## MnPd2Sn (Fm-3m)
DFT (LDA) results
volume: 15.3 Å³ per atom
experiment: volume 16.25 Å³/atom (diffraction)

## Ir₃Ge (Fm3̄m)
DFT (r2SCAN) results
lowest zone-centre optic mode frequency (negative when imaginary): -84.99 cm-1